3R-WS2 (space group R3m), sheet, 3 layers by r2SCAN+rVV10 (remark: doubtful) → ionization energy 5.2 eV; vs measured: WS2 (R3m): ionisation energy = 5.74 eV (film, 1 layer)
3C-SiC (110) (space group #216), film thickness: 6.2 Å, termination: H by DFT (PBEsol) → ionization energy 5.2 eV
hexagonal K2HgAs (potassium mercury arsenide) (space group #194), (10-10) facet, film 9.0 angstroms in thickness by DFT (PBEsol) → ionization energy 2.4 eV
3R-MoSSe, isolated sheet, 4-layer stack by DFT-LDA (remark: doubtful) → ionization energy 4.1 eV